Crystal; Symmetry; Theory; Volume [Å³/atom]; expt.
stishovite (SiO2); P42/mnm; PET-MAD-S 1.6 (machine-learned potential); 8; volume 7.77 Å³/atom (diffraction)
CaBi2; Cmcm; GGA-PBEsol; 30; volume 30.82 Å³/atom (diffraction)
Al6Ni2TaTi3; P2/m; GGA-PBEsol; 15; -
NbTaScYO8; P2; GGA-PBE; 12; -
ReTa; Cmmm; PET-OMat-S (machine-learned potential); 16; -
BaPbZr2O6; Pmm2; r²SCAN; 15; -
Na2ZnHfO4; C2/m; r²SCAN; 12; -
Mo2W2NbTa; Amm2; GGA-PBEsol; 16; -
beta-tin; -; GGA-PBE; 28; volume 27.05 Å³/atom (diffraction)
Sb2SSeTe; R3m; PBE+D3(BJ); 27; -
InAl3Sr2S8; Pm; PET-OMat-S+D3(BJ) (machine-learned potential); 24; -
wurtzite boron phosphide; -; r²SCAN; 12; BP (F-43m): volume 11.68 Å³/atom (diffraction)
NiPdCoFe3; Amm2; GGA-PBEsol; 12; -
Ru2TiTa; Pmma; GGA-PBEsol; 15; -
ordered In0.5Al0.5Sb; P3m1; PET-OMat-S (machine-learned potential); 33; -
ordered Ta0.5Nb0.5Co3; Amm2; MACE-MPA-0 (machine-learned potential); 12; -